DFT results

Within LDA, a (11-20)-oriented surface of ordered In<sub>0.5</sub>Al<sub>0.5</sub>N in P3m1, no. 156 (4.9 Å film) is found to have an electron affinity χ of 4.68 eV.
Within HSE06+D3(BJ), the (110) surface of chalcopyrite CdGeAs2 in I-42d (8.4 Å film) is found to have an electron affinity χ of 4.20 eV.
A two-dimensional structure of Sb<sub>2</sub>STe<sub>2</sub> in R3m, no. 160 (3 layers) was studied in PBE+D3(BJ) (remark: doubtful), where its electron affinity χ equals 3.94 eV.
Within LDA, a (11-20)-oriented surface of yttrium scandium aluminum nitride (YScAlN<sub>3</sub>) in P3m1, no. 156 (6.4 Å film) is found to have an electron affinity χ of 2.38 eV.
A (10-10)-oriented surface of ordered Sn<sub>0.5</sub>Ge<sub>0.5</sub> in P6<sub>3</sub>mc, no. 186 (11.2 Å film, hydrogen-capped) was studied in GGA-PBEsol, where its electron affinity χ equals 3.94 eV.
A two-dimensional structure of α-GeS (3 layers) was studied in GGA-PBEsol, where its electron affinity χ equals 3.62 eV. Measurements on GeS (Pnma) find an electron affinity of 4.11 eV (photoemission ionisation energy minus band gap).
The (10-10) surface of SnPb2SeTe2 in P-3m1 (15.4 Å film) was studied in LDA, where its electron affinity χ equals 4.21 eV.
Within GGA-PBEsol, a (0001)-oriented surface of A-La<sub>2</sub>O<sub>3</sub> (12.1 Å film) is found to have an electron affinity χ of 1.54 eV. In experiments on La2O3 (P-3m1), the electron affinity is 1.9 eV.
The (11-20) surface of Mg2SSe in R3m (18.2 Å film) was studied in HSE06@PBE, where its electron affinity χ equals 2.95 eV.
A two-dimensional structure of alpha-SnO (3 layers) was studied in LDA, where its electron affinity χ equals 4.26 eV. Experiment gives SnO (P4/nmm) an electron affinity of 3.8 eV (printed film about 4 nm thick, UPS).
A two-dimensional structure of HfPtS<sub>2</sub>Se<sub>2</sub> in Pm, no. 6 (2 layers) was studied in r²SCAN (remark: doubtful), where its electron affinity χ equals 5.58 eV.
Within r²SCAN, the (11-20) surface of AgBiPI in R3m (8.1 Å film) is found to have an electron affinity χ of 4.20 eV.
A two-dimensional structure of lead tin iodide (Pb<sub>3</sub>SnI<sub>8</sub>) was studied in HSE, where its electron affinity χ equals 3.56 eV.
Within rSCAN, a two-dimensional structure of SnSb<sub>2</sub>Te<sub>4</sub> in R-3m, no. 166 (2 layers) is found to have an electron affinity χ of 4.29 eV.
Within WC, a (010)-oriented surface of magnesium cadmium zinc oxide (Mg<sub>2</sub>CdZnO<sub>4</sub>) in Cm, no. 8 (6.7 Å film) is found to have an electron affinity χ of 3.75 eV.
Within HSE06@PBE, a (11-20)-oriented surface of ZnSiN<sub>2</sub> in R3m, no. 160 (4.5 Å film) is found to have an electron affinity χ of 4.15 eV.